Simulation summary

When ottemannite (Sn2S3) is calculated with r2SCAN meta-GGA, the calculated band gap is 1.02 eV. In the lab, Sn2S3 (Pnma) shows a band gap of 1.1 eV (single crystal, XPS and inverse photoemission). We ran HSE06 hybrid DFT on BaSrHfZrO6 (space group F-43m) and found that its calculated band gap is 5.01 eV. We ran HSE06 hybrid DFT on post-perovskite CaTiO3 (space group Cmcm) and found that its calculated band gap is 3.60 eV. In experiments on CaTiO3 (Pnma), the band gap is 3.6 eV (approximate). We ran HSE06 hybrid DFT on Sr3CaSi2S8 (space group P1) and found that its calculated band gap is 4.02 eV.